DFT (LDA) predicts that PbCdSTe (R3m) (in the unit cell of CdSnSTe) (remark: doubtful: the gap is so narrow that the bands may be crossed or inverted) has a calculated band gap of 0.1 eV.
rSCAN predicts that α-quartz SiO2 (P3221) has a volume of 13 Å³/atom. When it is measured, the volume is 12.55 Å³/atom (diffraction).
DFT-HSE06 gives InScO<sub>3</sub> (R-3) (+1% biaxial strain in (0001), no Poisson relaxation) a calculated smallest direct gap of 4.450 eV.
PET-OMat-S (machine-learned potential) gives HfZrGe2O8 (I-4) a volume of 11 Å³/atom.
revTPSS gives ReWS<sub>2</sub>Se<sub>2</sub> (P-6m2) (remark: doubtful: it includes the strain energy of another functional's geometry) a formation energy of -0.5 eV/atom.
DFT-r2SCAN predicts that ZrWSiGe (Pmm2) (in the unit cell of WTiSiGe) has a mean distance to the nearest neighbour of 2.593 Å and a mean distance from the Zr site to its 12 nearest neighbours of 2.820 Å.
PBE+D3 predicts that CdNa<sub>6</sub>Br<sub>8</sub> (Fm-3m) (in the unit cell of Na<sub>6</sub>CdCl<sub>8</sub>) (remark: doubtful) has a hole mass (harmonic mean over directions) of 1.614 m_e.
DFT-PBE gives Co6HfZr2Si6 (C2/m) a lattice constant a of 10.34 Å, a lattice constant b of 3.738 Å, a lattice constant c of 11.21 Å, a density of 7.255 g/cm³, a mean distance to the nearest neighbour of 2.368 Å and a β of the conventional cell of 111.2 °.
WC predicts that Ga4Sb3P (P-43m) has a bulk modulus of 55 GPa.
mBJ gives Sn<sub>2</sub>PbMgO<sub>6</sub> (R3) an electron effective mass of 0.86 m_e.
GFN1-xTB (tight binding) predicts that ordered Sn<sub>0.2</sub>Ge<sub>0.4</sub>Si<sub>0.4</sub> (Cm) has a bulk modulus of 74 GPa.
PET-OMat-S (machine-learned potential) gives Al2Cu (P-3m1) (-1% biaxial strain in the (0001) plane) a lowest optical phonon at the zone centre (negative if imaginary) of 113.2 cm⁻¹.
DFT-PBE predicts that Ga<sub>6</sub>P<sub>2</sub>As<sub>3</sub>Sb (Cm) (remark: doubtful: it includes the strain energy of another functional's geometry) has a formation energy of -0.3 eV/atom.
DFT-r2SCAN predicts that TaRuRhCo (Pmmm) (remark: doubtful: it includes the strain energy of another functional's geometry) has a formation energy of -0.3 eV/atom.
DFT-PBE gives ordered YSc<sub>0.5</sub>In<sub>0.5</sub>N<sub>2</sub> (Cm) (-1.5% [100] uniaxial strain) a lattice constant a of 10.98 Å, a lattice constant b of 3.386 Å, a lattice constant c of 5.862 Å, a density of 6.071 g/cm³, a mean distance to the nearest neighbour of 2.314 Å and a shortest distance from Sc to its first shell of neighbours of 2.239 Å.
SevenNet-l3i5 (machine-learned potential) predicts that an atomically thin sheet of SnP<sub>2</sub>S<sub>6</sub> (+2% in-plane biaxial strain) has an energy relative to the unstrained cell of 3.615 meV/atom and a mean in-plane stress, positive in tension of 0.755 N/m.